Crystal	Symmetry	Case	Functional	Remark	Result	measured
Fe5Al2Si	#69	Ga_Al defect, 1 out of 8	DFT (PBEsol)	-	energy of substitution 0.53 eV	-
Al3As2Sb (1 0 0) surface	#31	12.4-Å-thick slab	sX-LDA	-	calculated direct band gap 1.363 eV	-
Ti8Ir2Ga	C2/m	(100) surface, 11.3 Å film	DFT (r2SCAN)	-	density of states N(E) averaged over approximately E_F ± 0.2 eV 1.050 states/eV per atom	-
IrAsTe	#31	-	TM	doubtful: it includes the strain energy of another functional's geometry	formation enthalpy -0.41 eV/atom	-
Y2Cu2O5	C2/m	-	DFT (r2SCAN)	-	formation enthalpy -2.42 eV/atom	Y2Cu2O5 (Pna21): formation enthalpy -2210 kJ/mol, or -2.545 eV/atom (powder, 298.15 K)
aluminium orthovanadate (AlVO4)	#12	(0 0 1) surface plane, 12.1-Å-thick slab	DFT (r2SCAN)	-	mean NN distance 1.765 Å; geometric slab thickness excluding atomic radii 10.46 Å; closest atom–atom distance 1.651 Å	-
Mg5Sb	#65	Li_Mg defect (site 2 of 3), 1 out of 30	DFT (r2SCAN)	-	density of states N(E) averaged over approximately E_F ± 0.4 eV 0.362 states/eV per atom	-
Pb3Sn3SSe5	#156	Bi_Sn defect (site 2 of 3), 1 out of 12	WC	doubtful: it includes the strain energy of another functional's geometry	energy of substitution 0.37 eV	-
Fe4Co3 (1 0 0) surface	#139	4.2-Å-thick slab	DFT (PBEsol)	-	density of states N(E) averaged over approximately E_F ± 0.2 eV 1.391 states/eV per atom; DOS spin polarization near E_F -68.53 %; highest spin moment of any atom 2.953 μB	-
YBiS	#129	-	DFT (r2SCAN)	-	cell length a 4.200 Å; length of lattice vector c 8.704 Å; ρ 7.138 g/cm^3; mean NN distance 2.791 Å; mean bond length at the Bi site for 4-fold coordination 2.970 Å	-
LaRhAgGa2	#67	-	DFT (r2SCAN)	-	cell length a 6.180 Å; lattice parameter b 6.186 Å; length of lattice vector c 10.46 Å	-
Cu3PtZn	#15	-	hybrid DFT (HSE06)	-	cell volume per atom 13.1 Å^3/atom	-